Within HSE06, the (010) surface of Sc6Sb5Te in C2/m (18.5 Å film) is found to have a calculated band gap of 0.0 eV.
Within r²SCAN, tetragonal Ga₅RhLa in P4/mmm is found to have a DOS within ~0.4 eV of EF of 0.323 states/eV per atom.
Within r²SCAN, a (112̄0)-oriented trigonal CuNb₂CS₂ surface in P3m1 (thickness t = 8.3 Å) (remark: doubtful: it includes the strain energy of another functional's geometry) is found to have a surface energy per unit area of 1.4 J/m^2.
Neutral V_Sc (next to 3 Ga and 4 Si) in orthorhombic Ga₃Sc₄Si in Pmm2 (32-atom simulation cell) was studied in r²SCAN, where its avg. 1NN radial relaxation around the defect (+ outward, − inward) equals 0.012 Å and its maximum host-atom displacement equals 0.083 Å.
monoclinic AuBa₄PTeS in Pm was studied in PET-OMAD-S (machine-learned potential), where its K0 equals 33 GPa.
a (010)-oriented monoclinic SnGaAu₃ surface in P2₁/m (thickness t = 6.3 Å) was studied in HSE12s+SOC (remark: doubtful), where its DOS within ~0.2 eV of EF equals 0.308 states/eV per atom.
Within PET-OMat-S (machine-learned potential), orthorhombic IrPdTe₃ in Cmc2₁ (remark: without LO-TO splitting) is found to have a maximum zone-center phonon frequency (no LO-TO splitting) of 187 cm⁻¹.
Within HSE06, neutral V_O (site 3 of 3) in monoclinic InAgSe₂O₈ in C2/m (vs. pure elements, 36 atoms/cell) is found to have an E_form of 1.2 eV.
Within r²SCAN, Fe5W3B8 in C2 is found to have an average distance from W to its 7 nearest neighbors of 2.272 Å and an average distance from Fe to its 7 nearest neighbors of 2.240 Å.
Within LAK, neutral Znᵢ in trigonal Zn₂MgSeTe₂ in P3m1 (vs. pure elements, 24 atoms/cell) (remark: doubtful: it includes the strain energy of another functional's geometry) is found to have an E_form of 2.8 eV.
Within HSE06, Ni_Si in X1-LSO (1/4 substitution) is found to have a calculated largest Eg near the Fermi energy of 2.718 eV, a calculated E_LUMO − E_HOMO of 1.829 eV, a net spin magnetic moment per cell of 2 Bohr magnetons and a largest atomic spin magnetic moment of 1.321 Bohr magnetons. Experiment gives undoped Lu2SiO5 (C2/c) an optical gap of 6.6 eV (8 K).
Bi_Te (site 7 of 8) in monoclinic HgCd₆MgTe₈ in Pm (1/16 substitution) was studied in r2SCAN+rVV10 (remark: doubtful: the moment doesn't fit the electron count, so bands are partly filled on this k-mesh), where its net spin magnetic moment per cell equals 0.778 Bohr magnetons and its largest atomic spin magnetic moment equals 0.230 Bohr magnetons.
BaAgSbSe3 in P21/m was studied in HSE06, where its average electron effective mass equals 0.27 mₑ.
Within HSE03, monoclinic HgCdSn₄Se₂Te₄ in C2 (remark: doubtful: it relaxed to a cell whose proportions differ from the given one's by over 8%) is found to have a mixing enthalpy with respect to Imm2 Sn₂HgSeTe₂ and Imm2 Sn₂CdSeTe₂ of -4.727 meV atom⁻¹.
Mn_Ti in tetragonal TaTi₂ZrGe₂ in P4mm (1/8 substitution) was studied in r²SCAN, where its lattice parameter along the a axis equals 3.712 Å, its lattice constant c equals 7.350 Å, its mean distance between the dopant and its 8 nearest neighbours equals 2.600 Å and its lattice volume change on a per-atom basis equals -1.094 %.
A neutral Se vacancy (next to 4 Sc) in MgYSc4Se8 in R3m (28-atom cell, from the pure elements) was studied in r²SCAN, where its E_form equals 4.8 eV.